Computed values

In experiments on Se4 Sn2 Sr1 (Fdd2), the volume is 28.99 Å³/atom (293 K, diffraction). With PBE+D3, we obtain for Se4 Sn2 Sr1 (Fdd2) (remark: it relaxed far from the starting structure) a volume of 29 Å³/atom.
In the lab, Cu1 Se2 Tl1 (I-42d) shows a = 5.844, c = 11.65 Å (chalcopyrite, 298 K, low-temperature form). With r²SCAN+D3, we obtain for Cu1 Se2 Tl1 (I-42d) a lattice constant a of 5.857 Å and a lattice constant c of 11.774 Å.
Calculations on YAG (yttrium aluminium garnet) with HSE06+D3 yield a highest phonon at Γ with LO-TO splitting of 892 cm⁻¹.
With RPBE, we obtain for europic fluoride (Pnma) (remark: it relaxed far from the starting structure) a magnetic moment of 1.5 μB/atom.
Calculations on Cd2 Eu1 P2 (P-3m1) with rVV10 yield a spin moment of Eu of 6.74 μB.
Measurements on In1 Nd4 S9 Sb1 (P43212) find a = 10.072, c = 27.829 Å (293 K, diffraction). With PBE, we obtain for In1 Nd4 S9 Sb1 (P4₃2₁2) a lattice constant a of 10.243 Å and a lattice constant c of 28.095 Å.
With vdW-DF2, we obtain for C15 CsBi₂ a volume of 44 Å³/atom.
When PdS2 (Pbca) is measured, the volume is 18.99 Å³/atom (diffraction). With HSE06, we obtain for orthorhombic palladium disulfide a volume of 22 Å³/atom.